hexagonal Zn2MgO3 (P6_3mc), Ni substitutional on Zn (Ni(Zn)) (site 1 of 2), 1 in every 12 substituted
functional: DFT-PBEsol
a-axis lattice constant: 3.259 Å
unit-cell edge length c: 15.44 Å
doped-site bond distance d_avg, averaged over the 4 nearest neighbours: 1.958 Å
volume change per atom: -0.212 %

η2-AlCu (C2/m), Au substituting for Cu (site 3 of 3), 1 in 15
functional: MACE-MPA-0 (machine-learned potential)
substitutional energy: -0.07 eV

monoclinic carborundum (SiC) (Pm)
functional: PET-MAD-S 1.6 (machine-learned potential)
atomic volume: 10.8 Å³/atom
experiment: SiC (R3m): volume 10.33 Å³/atom (diffraction)

rhombohedral WSSe (R3m), freestanding sheet, number of layers: 3
functional: r2SCAN+rVV10
remark: doubtful
ionization potential: 4.01 eV

TaCuAl (Amm2), neutral Al vacancy (next to 2 Al, 4 Cu and 6 Ta), 36-atom cell
functional: DFT-PBEsol
density of states within about 0.4 eV of the Fermi energy: 0.688 states/eV per atom

O1-NiO2 (P-3m1), sheet, 1 layer
functional: rev-vdW-DF2
electron affinity: 7.15 eV

β-Sn (I41/amd), (100) surface, 17.5 Å film
functional: DFT (LDA)
density of states within about 0.2 eV of the Fermi energy: 0.531 states/eV per atom

tetragonal PdCs2I6 (I4/mmm), (100) surface plane, 17.7-Å-thick slab
functional: DFT-r2SCAN
theoretical band gap E_g: 0.68 eV

rhombohedral ordered YSc0.5Ga0.5N2 (R3m), (11-20) surface plane, 8.2-Å-thick slab
functional: r2SCAN+rVV10
surface energy γ: 2.34 J/m2

ordered InBr0.25Cl0.75, freestanding sheet
functional: WC
theoretical band gap E_g: 2.43 eV

L12 Ni3Pt, (111) surface plane, 6.2-Å-thick slab
functional: SevenNet-l3i5 (machine-learned potential)
surface energy γ: 1.98 J/m2

rhombohedral Sb2SeTe2 (R3m), freestanding sheet, number of layers: 2
functional: PBE+D4
remark: doubtful
ionization potential: 4.78 eV